DFT results

Calculations on Sn substituting for Ga (site 1 of 2) in GeGa2Sb2Te7 (space group P3m1) (1 in 8) with WC yield a density of states within about 0.4 eV of the Fermi level of 0.424 states/eV per atom. Calculations on NbWCSi (space group Pmm2, orthorhombic) with GGA-PBE yield a density of states within about 0.4 eV of the Fermi level of 0.438 states/eV per atom. Calculations on VWN2(100) surface (space group Imm2, orthorhombic) (thickness t = 8.4 Å) with BLYP yield a density of states within about 0.2 eV of the Fermi level of 0.434 states/eV per atom. With GGA-PBE, we obtain for WCrSi4(100) surface (space group Cmmm, orthorhombic) (thickness t = 4.4 Å) (remark: doubtful: it includes the strain energy of another functional's geometry) a surface energy of 2.06 J/m². Calculations on ZrTiGe2Si2 (space group C2, monoclinic) with r²SCAN yield a density of states within about 0.4 eV of the Fermi level of 0.331 states/eV per atom. Calculations on a Zn dopant on a Li site (site 1 of 2) in Li4NaF5 (space group I4/mmm, tetragonal) (sublattice concentration 1/20) with PBE+D3(BJ) yield a net spin moment of the cell of 1 μB and a largest spin moment on one atom of 0.399 μB. Calculations on the (010) surface of In4AlSb5 (space group Cm) (9.1 Å film) with vdW-DF-C09 yield an ionization potential of 4.60 eV. Calculations on CsK3Cl4 (space group Im-3m, cubic) with GGA-PBE yield a transverse speed of sound in a polycrystal of 1.799 km/s and an elastic Debye temperature of 190.2 K. With GGA-PBE, we obtain for chalcopyrite cadmium silicon arsenide(110) surface (thickness t = 8.5 Å) an electron affinity of 4.26 eV. Experiment gives CdSiAs2 (chalcopyrite, I-42d) an electron affinity of 3.85 eV. Calculations on Cd6Te3SSe2 (space group Cm) with SevenNet-l3i5 (machine-learned potential) yield a shear modulus (Hill average) of 12.53 GPa, a Young's modulus (Hill average) of 33.92 GPa, a highest zone-centre vibration of the computed cell of 234.1 cm⁻¹, an energy of mixing from Cd3S2Se and Cd3Te2Se in the Cm structure of 8.037 meV/atom, a Poisson's ratio (Hill average) of 0.354 and a longitudinal speed of sound in a polycrystal of 3.222 km/s. With optB86b-vdW, we obtain for rock-salt LuBi (space group Fm-3m) a theoretical band gap of 0.00 eV. In the lab, it shows a band gap of 0 eV (metallic, no gap). Calculations on Mg2Zn3S5(11-20) surface (space group R3m, rhombohedral) (thickness t = 7.7 Å) with WC (remark: doubtful: it includes the strain energy of another functional's geometry) yield a surface energy of 0.57 J/m². With r²SCAN, we obtain for In4SeS3 (space group Pm, monoclinic) a lattice constant a of 4.766 Å, a lattice constant b of 4.005 Å and a lattice constant c of 10.74 Å. Calculations on a (110) slab of LiH (lithium hydride) (space group Fm-3m, cubic) (thickness t = 5.6 Å) with GGA-PBEsol (remark: doubtful) yield a shortest distance between two atoms of 1.884 Å. Calculations on Ga3P2As (space group Imm2, orthorhombic) with GGA-PBEsol yield a volume of 20.9 Å³ per atom. With optB88-vdW, we obtain for a sheet of BiInSe2Te (space group R3m) (2 layers) (remark: doubtful) an ionization potential of 5.72 eV. With GGA-PBEsol, we obtain for a W dopant on a Mn site in MnFe2Al (space group I4/mmm, tetragonal) (sublattice concentration 1/8) (remark: doubtful: the moment doesn't fit the electron count, so bands are partly filled on this k-mesh) a net spin moment of the cell of 2.182 μB and a largest spin moment on one atom of 2.306 μB. Calculations on FeSi-type cobalt monosilicide with GGA-PBEsol yield a lattice constant a of 4.385 Å, a density of 6.854 g/cm³, a mean distance to the nearest neighbour of 2.297 Å and a shortest distance between two atoms of 2.297 Å. Experiment gives it a = 4.433 Å (single crystal, X-ray diffraction) and a density of 6.6 g/cm³ (cubic). With PET-OMat-S (machine-learned potential), we obtain for LiCuS (space group P42/mmc, tetragonal) an elastic constant C44 of 38.35 GPa. Calculations on GeSi2N4 (space group Imma, orthorhombic) with HSE yield a theoretical widest gap near the Fermi level of 3.257 eV and a theoretical gap between filled and empty levels of 3.257 eV. With r2SCAN0+D4, we obtain for neutral antisite Ga on the Al sublattice in Cu2AlGaSe4 (space group I-4, tetragonal) (40-atom simulation cell) a theoretical widest gap near the Fermi level of 2.409 eV and a theoretical gap between filled and empty levels of 2.409 eV. When undoped CuAl0.5Ga0.5Se2 (alloy) is measured, the band gap is 2.21 eV (single crystal, 10 K, from A exciton series, wavelength-modulated reflectivity). With GGA-PBE, we obtain for SiC (space group P63/mmc) a density of states within about 0.2 eV of the Fermi level of 0.112 states/eV per atom. Calculations on a Ge dopant on a B site in calcite-type gallium borate (space group R-3c, rhombohedral) (sublattice concentration 1/8) with r2SCAN+rVV10 yield a net spin moment of the cell of 1 μB and a largest spin moment on one atom of 0.131 μB. Calculations on a (010) slab of CaZrS3 (calcium zirconium sulfide) (space group Pnma, orthorhombic) (thickness t = 3.7 Å) with GGA-PBEsol yield an electron affinity of 4.08 eV. Calculations on KAgIn2Se2 (space group P-3m1) with GGA-PBE yield a volume of 27.4 Å³ per atom. With GGA-PBE, we obtain for In3GaN4 (space group P-43m, cubic) a density of 6.548 g/cm³, a mean distance to the nearest neighbour of 2.067 Å, a lattice constant a of 4.922 Å, a mean distance from In to its 4 nearest neighbours of 2.178 Å and a mean distance from Ga to its 4 nearest neighbours of 2.001 Å. With rev-vdW-DF2, we obtain for a nanosheet of romarchite (tin monoxide) (2 monolayers) an electron affinity of 3.55 eV. When SnO (P4/nmm) is measured, the electron affinity is 3.8 eV (printed film about 4 nm thick, UPS). With r²SCAN, we obtain for Heusler LiPd2Ge(110) surface (thickness t = 10.6 Å) a density of states within about 0.2 eV of the Fermi level of 0.423 states/eV per atom. With GGA-PBE, we obtain for a neutral Si vacancy (site 1 of 3) in Ge5Si3 (space group P3m1) (32-atom cell, Ge-rich) a defect formation energy of 2.24 eV. With LDA, we obtain for a Si dopant on an As site in InGaAsSb (space group P3m1, trigonal) (sublattice concentration 1/9) a density of states within about 0.4 eV of the Fermi level of 0.129 states/eV per atom. With GGA-PBE, we obtain for BePdF6(11-20) surface (space group R-3, rhombohedral) (thickness t = 4.8 Å) an electron affinity of 8.70 eV. With GGA-PBEsol, we obtain for a Ca dopant on an Y site in YNbO4 (yttrium niobate) (space group P2/c, monoclinic) (sublattice concentration 1/4) a lattice constant a of 5.087 Å, a lattice constant b of 5.416 Å, a lattice constant c of 5.303 Å, a mean distance from the doped site to its 8 nearest neighbours of 2.410 Å and a change in volume per atom of 0.904 %.